formula  symmetry  system  functional  remark  result  experiment
ordered Ga0.75Al0.25As  R3m, no. 160  ε_[1-100] = +2%, uniaxial  PBEsol  -  lattice constant a 4.060 Å; lattice constant c 39.09 Å; density 4.846 g/cm³; mean distance to the nearest neighbour 2.454 Å; shortest distance from Ga to its first shell of neighbours 2.450 Å; longest distance from Ga to its first shell of neighbours 2.476 Å  -
α-CsPbI3  Pm-3m  -  GLLB-SC  -  calculated band gap 2.18 eV  -
TiYO3  Pm-3m, no. 221  -  PBE  -  density 5.224 g/cm³; mean distance to the nearest neighbour 2.104 Å; lattice constant a 3.887 Å; shortest distance from Ti to another atom 1.943 Å  -
HfGeO4  P-42_1m, no. 113  -  PBEsol  -  formation energy -2.63 eV/atom  -
InNiCoZr2  Cmmm, no. 65  -  PET-OMat-S (machine-learned potential)  without LO-TO splitting  highest zone-center phonon frequency 238 cm-1  -
YBr  P-3m1, no. 164  -  vdW-DF-cx  doubtful: the cell is unstable against strain in DFT  elastic constant C44 7.99 GPa; Poisson's ratio (Hill average) 0.301  -
ordered Ge1.5Si1.5N4  Pm, no. 6  (001) in-plane biaxial strain of -3%  PBEsol  -  energy relative to the unstrained cell 25.66 meV/atom; mean in-plane stress, positive in tension -12.18 GPa  -
η2-CuAl  -  +2.4% biaxial (100) strain at constant perpendicular cell length  EAM (force field)  -  energy relative to the unstrained cell 16.39 meV/atom; mean in-plane stress, positive in tension 7.240 GPa  -
Co9Mg5P7  P-6, no. 174  ε_[0001] = +1%, uniaxial  PBE  -  density of states within about 0.4 eV of the Fermi level 0.682 states/eV per atom; energy relative to the unstrained cell 0.738 meV/atom; uniaxial stress, positive in tension 1.326 GPa  -
Sr2RbAsI2  P-6m2, no. 187  -  PET-MAD-S 1.6 (machine-learned potential)  without LO-TO splitting  highest zone-center phonon frequency 168 cm-1  -
ordered MgSe0.75Te0.25  P3m1, no. 156  -  LDA  -  formation energy -1.07 eV/atom  -
GaInNSb  P3m1, no. 156  -  PBE+D3(BJ)  -  formation energy 0.11 eV/atom  -
Zn2MgWO6  I4/m  -  LDA+U  doubtful  hole mass (harmonic mean over directions) 6.664 m_e  -
cubic CsSnI3  Pm-3m  -0.8% biaxial strain in the (111) plane  PBEsol  -  volume 46.4 Å³/atom  unstrained CsSnI3 (Pnma): volume 43.59 Å³/atom (300 K, diffraction)
FeMo2LuO8  P1, no. 1  -  PBE+U  -  largest spin moment on one atom 3.750 μB  -
Li2MnCoAs2  P-4m2  -1.2% biaxial strain in the (001) plane  PBEsol  -  density of states within about 0.2 eV of the Fermi level 0.628 states/eV per atom; spin polarisation near the Fermi level -4.21 %; largest spin moment on one atom 2.516 μB  -
BaSiN2  Cmce  +2% uniaxial strain along [010]  PBE  -  energy relative to the unstrained cell 1.621 meV/atom; uniaxial stress, positive in tension 1.693 GPa  -
ordered Ga0.5Al0.5N  P3m1, no. 156  ordering with P3m1 symmetry, 25% of pairs unlike  PBEsol  -  lattice constant a 3.147 Å; lattice constant c 10.18 Å; density 4.744 g/cm³; mean distance to the nearest neighbour 1.911 Å  -
AlSc5N6  P2/m, no. 10  ε_[001] = -1%, uniaxial  MACE-MPA-0 (machine-learned potential)  -  volume 11.0 Å³/atom  -
FeS  P4/nmm  -  r²SCAN+rVV10  doubtful: it includes the strain energy of another functional's geometry  formation energy -0.36 eV/atom  FeS (α, iron-rich pyrrhotite): formation enthalpy -100 kJ/mol, or -0.5182 eV/atom
BiSbS3  -  two-dimensional structure, with the lattice vectors of BiSbSe3  HSE06  doubtful  ionization energy 6.57 eV  -
InNaCs2Cl6  Fm-3m, no. 225  (001) in-plane biaxial strain of +0.8%  PBEsol  -  mean electron effective mass 0.42 m_e  -
PbZnTe2  P-4m2  -  SCAN  -  volume 36.5 Å³/atom  -
ordered Sn0.25Ge0.375Si0.375  Cm, no. 8  -  GFN1-xTB (tight binding)  -  shear modulus (Hill average) 29.72 GPa; Young's modulus (Hill average) 78.43 GPa  -
SrCaSi  Pnma  -  HSE06@PBE  -  calculated band gap 0.87 eV  -
ordered Hf0.5Ti0.5Si  Pmc2_1, no. 26  (001) in-plane biaxial strain of +2%  PBE  -  lattice constant a 3.794 Å; lattice constant b 5.247 Å; lattice constant c 6.642 Å; density 7.096 g/cm³; mean distance to the nearest neighbour 2.568 Å; shortest distance from Ti to its first shell of neighbours 2.662 Å  -
ordered Ta0.8Nb0.2C  R-3m, no. 166  -  PET-OMat-S (machine-learned potential)  -  lowest optical phonon at the zone centre (negative if imaginary) 78.20 cm⁻¹  -
α-PbO2-type SnO2  Pbcn  -  HSEsol  -  calculated band gap 2.87 eV  SnO2 (Pbcn): band gap 3.74 eV (film, optical transmission)
ordered InTe0.5S0.5  R-3m, no. 166  -  MACE-MPA-0 (machine-learned potential)  without LO-TO splitting  highest zone-center phonon frequency 107 cm-1  -
NiSiAs  F-43m  -  LDA  -  density of states within about 0.2 eV of the Fermi level 0.575 states/eV per atom; mean Fermi velocity 5.881 10⁵ m/s  -
zinc-blende CdSe  -  -  r2SCAN  -  volume 29.0 Å³/atom  CdSe (P63mc): volume 28.05 Å³/atom (diffraction)
GeSi2O6  C222  +1.6% biaxial strain in the (010) plane  rigid-ion Morse (force field)  -  energy relative to the unstrained cell 4.279 meV/atom; mean in-plane stress, positive in tension 2.875 GPa  -